First-principles data

* α-SrSiO3: DFT (r2SCAN) average volume per atom 14.9 Å³ per atom; vs measured: volume = 14.87 Å³/atom (293 K, diffraction)
* Ba8Sr23CdO32 in P4/mmm, nonmagnetic calculation: PBE0 average volume per atom 18.1 Å³ per atom
* ordered Sn0.9375Ge0.0625S2 in R-3m: r²SCANh average volume per atom 23.3 Å³ per atom
* Hf5O2 in C2/c: r²SCAN+rVV10 average volume per atom 16.2 Å³ per atom